LiBaSb (P63/mmc) by DFT (PBEsol) → a 4.881 Å, lattice parameter c 8.935 Å, theoretical density 4.792 g/cm³, mean NN distance 3.078 Å [expt.: a = 4.898, c = 9.014 Å (293 K, diffraction)]